Calculated properties

Pt$_{2}$Si (diplatinum silicide) (#189), biaxially strained by -2.4% in the (0001) plane
functional: PBEsol
theoretical E$_{g}$: 0.00 eV

cubic lead(II) zirconate
functional: SCAN
volume: 14.3 Å³/atom
measured: PbZrO3 (Pbam): volume 14.25 Å³/atom (300 K, diffraction)

rhombohedral barium metatitanate, biaxially strained by +4.5% in the (0001) plane
functional: PET-MAD-S 1.6+D3(BJ) (machine-learned potential)
strain energy: 44.15 meV atom⁻¹
average in-plane stress (tensile positive): 11.01 GPa

Ag$_{2}$InMg (#225)
functional: r2SCAN
volume: 18.7 Å³/atom

Ge$_{6}$Hf$_{4}$Pt$_{7}$ (#229)
functional: PET-OMat-S (machine-learned potential)
remark: without LO-TO splitting
highest phonon wavenumber at q = 0 (without LO–TO splitting): 228 cm⁻¹

NbNiSi$_{4}$ (#22)
functional: PET-MAD-S 1.6 (machine-learned potential)
volume: 13.4 Å³/atom

CdInNiZn (#99)
functional: MACE-MPA-0 (machine-learned potential)
K$_{0}$: 76 GPa

AlBNP (#160), biaxially strained by +2% in the (0001) plane
functional: PBEsol
strain energy: 11.71 meV atom⁻¹
average in-plane stress (tensile positive): 8.021 GPa

GeMg$_{2}$N$_{4}$Sn (#7), +1% uniaxial deformation along [001]
functional: PBE
theoretical E$_{g}$: 1.98 eV

GeSe$_{3}$Sn$_{2}$ (#164), biaxially strained by -3% in the (10$\bar{1}$0) plane
functional: PBEsol
length of lattice vector c: 9.809 angstrom
density ρ: 6.331 g/cc
mean nearest-neighbour distance: 2.852 angstrom
minimum first-shell coordination distance d$_{min}$ of Ge: 2.785 angstrom
first-shell Ge bond distance (max.): 2.826 angstrom
perpendicular strain ε$_{⊥}$ along the (10$\bar{1}$0) normal: 3.068 %

zinc blende GeSi
functional: RPBE
remark: doubtful: it includes the strain energy of another functional's geometry
energy relative to the R$\bar{3}$m phase: 10.56 meV atom⁻¹

Al$_{4}$AsP$_{3}$ (#6)
functional: MS2
remark: doubtful: it includes the strain energy of another functional's geometry
formation energy from the elements: -0.72 eV atom⁻¹

MgSnO3 (R3m)
functional: optB88-vdW
volume: 13.9 Å³/atom

Al$_{4}$As$_{3}$P (#25), (001) in-plane biaxial strain of -2.4%, no out-of-plane cell relaxation
functional: PBEsol
strain energy: 14.57 meV atom⁻¹
average in-plane stress (tensile positive): -4.535 GPa

SnO$_{2}$ (tin(IV) oxide) (#20)
functional: MS2
volume: 22.5 Å³/atom
measured: SnO2 (P42/mnm): volume 11.91 Å³/atom (diffraction)

GeNdNi (#62)
functional: PBE
cell parameter a: 7.243 angstrom
length of lattice vector b: 4.353 angstrom
length of lattice vector c: 7.314 angstrom

ReS₂Se₂Sn (P3m1)
functional: LDA
density of electronic states g(E) within roughly 0.2 eV on either side of the Fermi level: 0.524 states/eV per atom
spin polarization near the Fermi level: 31.69 %
max. atomic spin moment m$_{s}$: 0.673 μB

Ni$_{2}$SbW (#225)
functional: r2SCAN
remark: doubtful: it includes the strain energy of another functional's geometry
formation energy from the elements: 0.43 eV atom⁻¹

Al$_{3}$NiPt (#156), at 16 GPa
functional: TPSS
density of electronic states g(E) within roughly 0.2 eV on either side of the Fermi level: 0.200 states/eV per atom

Si$_{2}$N$_{2}$O (disilicon dinitride oxide) (#36), biaxially strained by +1% in the (001) plane
functional: PBE0@PBE
theoretical lowest direct bandgap: 7.002 eV

CdSe$_{2}$Sn (#123), +1.2% uniaxial deformation along [001]
functional: r2SCAN
volume: 25.2 Å³/atom

AlNb$_{6}$Sb (#200), +1% uniaxial deformation along [111]
functional: PET-MAD-S 1.6 (machine-learned potential)
strain energy: 0.787 meV atom⁻¹
uniaxial tensile stress (negative in compression): 1.458 GPa

Zr6CN3 (R3), +2.25% uniaxial strain along [0001]
functional: PBE
density of electronic states g(E) within roughly 0.2 eV on either side of the Fermi level: 0.632 states/eV per atom
strain energy: 6.723 meV atom⁻¹
uniaxial tensile stress (negative in compression): 6.437 GPa

wurtzite cadmium(II) telluride, biaxially strained by +1.6% in the (0001) plane
functional: SevenNet-l3i5+D3(BJ) (machine-learned potential)
strain energy: 3.405 meV atom⁻¹
average in-plane stress (tensile positive): 0.963 GPa

CoF$_{7}$TlZr (#63)
functional: r2SCAN
net magnetic moment μ: 0.30 μ_B/atom

Mg$_{4}$O$_{8}$SnTi (#216), at the lattice parameters of Mg$_{4}$SnSiO$_{8}$
functional: PBEsol
mean nearest-neighbour distance: 1.924 angstrom
Ti-site bond length averaged over the 4 nearest neighbours: 1.833 angstrom

GeSe, sheet
functional: PBE
remark: without LO-TO splitting
highest phonon wavenumber at q = 0 (without LO–TO splitting): 232 cm⁻¹

Ge$_{2}$Si$_{2}$WZr (#5), at the lattice parameters of TiWGe$_{2}$Si$_{2}$
functional: PBE
density of electronic states g(E) within roughly 0.2 eV on either side of the Fermi level: 0.305 states/eV per atom

MgAs2O6 (P-421m)
functional: PBE0@PBE
theoretical E$_{g}$: 2.49 eV

HfLi$_{2}$O$_{6}$W (#5), +1.6% uniaxial deformation along [001], cell otherwise fixed
functional: PBE
remark: doubtful
electron band mass: 4.18 m_e

tetragonal bismuth(III) oxychloride, at 4 GPa
functional: HSE06@PBE
theoretical lowest direct bandgap: 4.082 eV
measured: BiOCl (P4/nmm) at ambient pressure: smallest direct gap 3.5 eV (298 K, optical absorption)

Al$_{3}$As$_{2}$P (#156), biaxially strained by +0.5% in the (0001) plane
functional: PET-MAD-S 1.6 (machine-learned potential)
strain energy: 0.553 meV atom⁻¹
average in-plane stress (tensile positive): 0.796 GPa